Task: estimate the GGA-PBEsol result for BaMgFeH6 in F-43m.
Answer: ε(0) 79.2

Q: What does r2SCAN+rVV10 give for MgZn3O4 in Pm?
A: The computed band gap Eg is 1.74 eV.
Measurements on Mg0.25Zn0.75O (alloy, wurtzite, P63mc) find a band gap of 3.8 eV (film, 300 K, optical absorption).

Q: What does r²SCAN give for W2MoIrO8 in Cmm2?
A: The mass density is 9.731 g cm⁻³, the mean nearest-neighbour (NN) spacing is 1.967 Å, the lattice parameter a is 6.851 Å, the lattice parameter b is 6.905 Å and the unit-cell edge length c is 5.655 Å.

Task: estimate the MACE-MPA-0 (machine-learned potential) result for hexagonal close-packed titanium (+1% biaxial (0001) strain at constant perpendicular cell length).
Answer: strain energy per atom 3.621 meV/atom and average of the two in-plane principal stresses (tension taken as positive) 3.298 GPa

Q: What does HSE06@PBE give for CsRbIn2BrCl5 in Imm2?
A: The computed minimum direct energy gap is 2.347 eV.

Q: What does GGA-PBE give for PZO (PbZrO3) in Amm2 ((001) plane strained biaxially by -2%)?
A: The longest Zr bond length in the first coordination shell is 2.252 Å and the relative change in the (001) interplanar spacing is 1.922 %.

Q: What does r²SCAN give for Rb4Cd3MnF12 in R-3m?
A: The maximum site-projected spin moment is 4.610 Bohr magnetons.

Q: What does rev-vdW-DF2 give for a 2D slab of V3SSe2Te3 (in the Pt3SSe2Te3 lattice)?
A: The magnetization M is 0.42 Bohr magnetons per atom.

Q: What does RPBE give for Pb2MnHgO4 in P4/mmm?
A: The maximum site-projected spin moment is 2.513 Bohr magnetons.

Task: estimate the GGA-PBE result for Li2MgNi in P-43m.
Answer: maximum site-projected spin moment 0.000 Bohr magnetons

Task: estimate the vdW-DF-cx result for In3GaN3As in Amm2 (remark: doubtful: it includes the strain energy of another functional's geometry).
Answer: formation energy per atom -0.01 eV per atom

Task: estimate the LDA result for Mg3Bi in Pm-3m.
Answer: mean atomic volume 23.1 A^3/atom